GGA-PBE predicts that a neutral missing gold atom (2-fold site) in tetragonal CsAuCl3 perovskite (space group No. 139) (30-atom host supercell, chemical potentials taken from the elemental phases) (remark: doubtful: it includes the strain energy of another functional's geometry) has an E_f of 0.94 eV.
PET-MAD-S 1.6 (machine-learned potential) gives a neutral selenium antisite on the tungsten site in ordered W0.5Mo0.5S0.5Se1.5 (space group No. 156) (24-atom host supercell, chemical potentials taken from the elemental phases) (remark: doubtful: it includes the strain energy of another functional's geometry) an E_f of 5.56 eV.
PW91 predicts that a (100) surface slab of LiAl3 (~10 Å thick) has a DOS near EF (about ±0.2 eV) of 0.395 states/eV per atom.
GGA-PBEsol gives ordered AlAs0.75P0.25 (space group No. 215) (remark: doubtful) an average high-frequency dielectric constant of 9.194 and a mean long-wavelength refractive index of 3.032.
GGA-PBE gives Ba2LaNbO6(010) (space group No. 12) (12.3 Å slab) an electron affinity χ of 2.46 eV.
MACE-MPA-0 (machine-learned potential) predicts that Ca2SnHfO6 (space group No. 99) has a formation enthalpy of -2.86 eV per atom.
GGA-PBEsol predicts that NbW7C8 (space group Fm-3m) has a formation enthalpy of 0.09 eV per atom.
HSE06@PBE predicts that a sheet of Mo2S2SeTe (space group Cm) (1 layer) (remark: doubtful) has an electron affinity χ of 3.07 eV.
DFT-LDA gives As substituting for Si in FeSi-type RuSi (space group P213) (1 in 16) a calculated energy gap between occupied and unoccupied states of 0.000 eV.
PET-OMAD-S (machine-learned potential) predicts that TiMoN(100) (space group No. 119) (8.5 Å slab) has a specific surface energy of 1.89 J m-2.
GGA-PBEsol predicts that ordered Mg0.5Cd0.5Te (space group No. 115) has a unit cell dimension a of 4.582 Å and a lattice parameter c of 6.445 Å.
rev-vdW-DF2 gives boron arsenide (space group No. 187) a unit cell dimension a of 3.388 Å and a lattice parameter c of 7.374 Å.
RPBE gives α-tungsten diphosphide(100) (3.7 Å slab) a DOS near EF (about ±0.2 eV) of 0.577 states/eV per atom.
GGA-PBE predicts that Sr2Hf2Pb2As (space group No. 9) has a formation enthalpy of -0.40 eV per atom.
PET-MAD-S 1.6 (machine-learned potential) predicts that MnP-type ruthenium monophosphide(100) (8.2 Å slab) has a specific surface energy of 2.26 J m-2.
In experiments on bulk ScS (Fm-3m), the band gap is 0 eV (a metal, no gap). DFT-LDA predicts that NaCl-type scandium monosulfide(001) (10.3 Å slab) has a calculated bandgap energy of 0.00 eV.
DFT-LDA predicts that ordered Ge0.75Sn0.25 (space group No. 8) has a calculated bandgap energy of 0.00 eV.
PBE+D3(BJ) predicts that an isolated sheet of PdTa2S5Se (space group No. 8) (1L) has a cleavage energy of 0.52 J m-2.
r2SCAN+D3(BJ) predicts that tellurium incorporated on the selenium sublattice (next to 2 Nb and 1 W) in NbWS3Se (space group No. 1) (1 of 4 replaced) has a unit cell dimension a of 3.292 Å, a lattice parameter b of 5.714 Å, a lattice parameter c of 12.93 Å, an average nearest-neighbor distance at the 3-coordinate dopant site of 2.747 Å and an atomic volume change ΔΩ/Ω0 of 1.503 %.
MACE-MPA-0 (machine-learned potential) gives CuAu-ordered Al0.5Ga0.5As (space group No. 115) a volume of 23.6 Å^3/atom.
GGA-PBEsol gives ordered K1.5Na0.5BaSnO4 (space group No. 1) (remark: doubtful) a direction-averaged hole mass mh (harmonic mean) of 2.643 m₀.
GGA-PBE gives ordered InP0.5As0.5 (space group No. 115) a volume of 28.0 Å^3/atom.
r2SCAN meta-GGA predicts that Ti4CN3 (space group No. 123) has a DOS near EF (about ±0.2 eV) of 0.374 states/eV per atom.
GGA-PBE gives AuCu2AsSe3S (space group No. 8) a DOS near EF (about ±0.4 eV) of 0.536 states/eV per atom and an alloy formation enthalpy from the P-42m parent compounds AuCu2AsS4 and AuCu2AsSe4 of 1.120 meV per atom.
SevenNet-0 (machine-learned potential) predicts that Ru2CoAl3(100) (space group No. 65) (6.2 Å slab) has a specific surface energy of 2.35 J m-2.
GGA-PBE predicts that an isolated sheet of SiGe5As3P3 has a VBM depth below vacuum of 5.46 eV.
GGA-PBE gives LaY(10-10) (space group No. 194) (12.7 Å slab) a specific surface energy of 0.86 J m-2.
AM05 gives ordered Cd0.5Zn0.5S(11-20) (space group No. 156) (8.0 Å slab) an electron affinity χ of 3.81 eV.
GGA-PBEsol gives Y2CSe(11-20) (space group No. 166) (7.4 Å slab) a specific surface energy of 1.44 J m-2.
SevenNet-l3i5 (machine-learned potential) predicts that hydrogen incorporated on the oxygen sublattice in K2TaBiO6 (space group No. 225) (1 of 18 replaced) has a ΔE_sub of 1.96 eV.
GGA-PBEsol gives OsSbS (space group No. 14) a minimum distance between any two atoms of 2.323 Å.
GGA-PBE predicts that Zn6GaAl3O12 (space group Cm) has a volume of 11.0 Å^3/atom.